DFT results

CuAu-ordered In0.5Ga0.5P in P-4m2, No. 115 / GW (G0W0@PBEsol) / calculated minimum direct energy gap: 1.378 eV [lab value: In0.5Ga0.5P (alloy, F-43m): band gap = 1.9 eV (298 K, direct, random alloy (disordered Ga/In))]
zinc-blende tin monosulfide / vdW-DF2 / calculated minimum direct energy gap: 0.879 eV [lab value: SnS (orthorhombic puckered-layer (Pmcn), Pnma): smallest direct gap = 1.28 eV (300 K, polarized reflection/transmission)]
zinc-blende boron phosphide in F-43m, No. 216 / HSE06@PBE / calculated minimum direct energy gap: 4.313 eV [lab value: BP (F-43m): smallest direct gap = 4.25 eV (film, photo- and electroreflectance)]
rock-salt sodium chloride, +1.5% uniaxial strain along [111] / HSE06@PBE / calculated minimum direct energy gap: 6.439 eV [lab value: unstrained NaCl (Fm-3m): band gap = 9.0 eV (approximate value)]